Simulation summary

- lithium manganese(III,IV) oxide (space group Imma, No. 74): r2SCAN+U+rVV10 calculated band gap 0.77 eV [measured: LiMn2O4 (Fd-3m): band gap 1.2 eV]